Computed values

When tetragonal BaSrSbF [P4/nmm] is calculated with r²SCAN+D4, the formation energy is -2.2 eV atom⁻¹. When 1T-HfSe2 [P-3m1] (+1.5% shear strain between [1-100] and [0001]) is calculated with r²SCAN+D3(BJ), the computed band gap is 0.8 eV. In the lab, unstrained HfSe2 (P-3m1) shows a band gap of 1.1 eV. When BaSrAs2 [P-6m2] is calculated with PET-OMAD-S (machine-learned potential), the compression modulus is 36 GPa. When monoclinic Ba2SrMg2Sb4 [C2/m] is calculated with GGA-PBEsol (remark: without LO-TO splitting), the ω_max(Γ) is 236 1/cm. We ran r2SCAN meta-GGA on trigonal La3SeS2 [P-3m1] (fixed Y3SeS2 cell) and found that its average nearest-neighbor distance ⟨dNN⟩ is 2.785 Å and its avg. NN distance at the La site (6 neighbors) is 2.803 Å. We ran GAM on ScRuCoIn [F-43m] and found that its elastic tensor component C44 is 85.28 GPa, its ν (Hill average) is 0.270, its aggregate compressional wave velocity VP is 5.228 km/s, its shear sound speed (polycrystalline) is 2.936 km/s and its θD from the mean sound velocity is 383.8 K. When orthorhombic SrAg2GaSn [Imm2] is calculated with GGA-PBEsol, the computed band gap is 0.0 eV. We ran r2SCAN meta-GGA on orthorhombic ZnV2O6 [Amm2] and found that its lattice parameter a is 5.144 Å, its unit-cell parameter b is 5.380 Å, its unit-cell edge length c is 9.646 Å, its ρ is 3.275 g cm⁻³, its average nearest-neighbor distance ⟨dNN⟩ is 1.746 Å and its d_min(V–first shell) is 1.570 Å. As measured, ZnV2O6 (C2) has a density of 4350 kg/m³. When trigonal Sn2TiS2Se4 [P-3m1] (ε_biax = +1.5% in the (0001) plane) is calculated with HSE06+D3(BJ), the average volume per atom is 23 Å³ per atom. We ran SevenNet-l3i5 (machine-learned potential) on orthorhombic HfSi2GeO8 [Cmm2] and found that its min. optical phonon freq. at Γ (imag. as negative) is 110.3 1/cm. When MnTe2 [P-3m1] (on the lattice of VTe2) is calculated with r²SCAN+rVV10, the min. optical phonon freq. at Γ (imag. as negative) is 87.36 1/cm. When tetragonal RhCu [P4mm] (fixed PtCu cell) is calculated with GGA-PBEsol, the ρ × λ parallel to the c axis is 12.19 10⁻¹⁶ Ω m².